Computed values

Formula	Symmetry	System	Theory	Remark	Result	expt.
BaHf2As2	I4/mmm, #139	-	DFT (PBEsol)	-	N(E) within ~0.2 eV of E_F 0.767 states/eV per atom; Voigt–Reuss–Hill shear modulus 32.25 GPa; Hill-averaged Young's modulus 81.61 GPa; C11 99.32 GPa; C12 61.45 GPa; C13 30.80 GPa	-
PbHfO3	P21/m	-	HSE06 hybrid DFT	-	computed smallest valence-to-conduction band gap at the same k-point 3.764 eV	PbHfO3 (perovskite, Pbam): band gap 3.4 eV (optical measurement)
Hf3CO2	Immm, #71	(001) in-plane biaxial strain of -1%	DFT (PBEsol)	-	computed band gap E_g 0.00 eV	-
PtB	P-3m1, #164	-	HSE06 hybrid DFT	doubtful: it includes the strain energy of another functional's geometry	formation enthalpy -0.28 eV/atom	-
YTiN2	R-3m, #166	-	r²SCAN-L	-	N(E) within ~0.2 eV of E_F 0.345 states/eV per atom; ⟨v_F⟩ 5.453 10⁵ m/s	-
SrCoO6Br	P312, #149	-	HSE06 hybrid DFT	-	computed band gap E_g 2.86 eV	-
LaYS2	P4/mmm, #123	-	DFT (PBEsol)	-	N(E) within ~0.2 eV of E_F 0.530 states/eV per atom; ⟨v_F⟩ 6.911 10⁵ m/s; Voigt–Reuss–Hill shear modulus 42.27 GPa; Hill-averaged Young's modulus 110.5 GPa; C11 149.0 GPa; C12 110.7 GPa	-
rock-salt PbTe	-	+3.6% axial strain in the [111] direction	r²SCAN+rVV10	-	E_strain 5.635 meV per atom; uniaxial stress (tension positive) 1.518 GPa	-
TiCu2Al3	Pm, #6	-	DFT (PBEsol)	-	formation enthalpy -0.25 eV/atom	-
MgCdZn3Te5	R3m, #160	-	BEEF-vdW	-	average volume per atom 32.6 Å³ per atom	-
Zr4CN3	Cmmm	-	vdW-DF3-opt1	doubtful: it includes the strain energy of another functional's geometry	formation enthalpy -1.81 eV/atom	-
Co2IrSi3	P4/mmm	on the lattice of Ru2IrSi3	DFT-LDA	-	computed band gap E_g 0.00 eV	-